Computed values

| formula | symmetry | case | theory | remark | result | measured |
|---|---|---|---|---|---|---|
| Zn₃SeTe₂ | P3m1 | - | Stillinger-Weber (force field) | - | Voigt–Reuss–Hill shear modulus 28.29 GPa; Hill Young's modulus EH 74.73 GPa; elastic modulus C11 114.6 GPa; elastic modulus C12 54.25 GPa; elastic modulus C13 45.35 GPa; elastic modulus C33 107.5 GPa | - |
| Al₂Sc₃N₅ | C2/m | - | GGA-PBEsol | - | harmonic mean of the directional hole effective masses 0.422 m_e | - |
| VWNb₂O₈(010) | Cmm2 | 10.2 Å thin film | GGA-PBEsol | not the ground state | D(E) averaged from about 0.2 eV below to about 0.2 eV above EF 0.422 states/eV per atom; spin polarization near the Fermi level -14.50 %; maximum spin magnetic moment on a single atom 1.494 Bohr magnetons | - |
| Al2MgO4 spinel | Fd-3m | - | GGA-PBE | - | V/N 9.7 Å3/atom | volume = 9.87 Å³/atom (diffraction) |
| CsCl-type AgLi | Pm3̄m | - | PET-OMat-S (machine-learned potential) | - | V/N 16.1 Å3/atom | volume = 15.90 Å³/atom (diffraction) |
| GeSb₂S₄ | R3m | Ti dopant on a Sb site (site 1 of 2), sublattice concentration 1/8 | rev-vdW-DF2 | - | energy of substitution -2.48 eV | - |
| Cd₅SSe₂Te₂ | Cm | - | HSE06@PBE | - | calculated bandgap energy 1.05 eV | - |
| Ir₃Fe | Pm3̄m | - | revPBE | doubtful | calculated bandgap energy 0.00 eV | - |
| Co₃Fe₃Mn₂ | R3̄m | - | DFT-LDA | doubtful: it includes the strain energy of another functional's geometry | excess enthalpy over a mechanical mixture of R3̄m MnFe₃ and R3̄m MnCo₃ -21.07 meV/atom | - |
| D022 Al₃V(100) | - | 5.7 Å thin film | GGA-PBEsol | - | total magnetic moment per atom 0.11 μB per atom | - |
| Sc₂YLaO₆(010) | Cm | 6.9 Å thin film | DFT-LDA | - | calculated bandgap energy 2.72 eV | - |
| novgorodovaite (CaCH₂O₃Cl) | - | - | HSE06@PBE | - | calculated largest Eg near the Fermi energy 5.231 eV; calculated energy gap between occupied and unoccupied states 5.231 eV | - |
| Re₂TaTi(110) | Fm3̄m | 4.5 Å thin film | GGA-PBE | - | D(E) averaged from about 0.2 eV below to about 0.2 eV above EF 1.195 states/eV per atom | - |
| Y₄P₂S₃ | P6̄m2 | I dopant on a S site, sublattice concentration 1/9 | DFT-LDA | - | energy of substitution 1.98 eV | - |
| AlAuLi₂As₂ | R3m | - | MACE-MPA-0 (machine-learned potential) | - | incompressibility 56 GPa | - |
| orthorhombic GeSe | - | atomically thin sheet, layer count 1 | DFT-LDA | - | VBM depth below vacuum 4.38 eV | GeSe (orthorhombic layered, Pnma): ionisation energy = 5.48 eV (XPS) |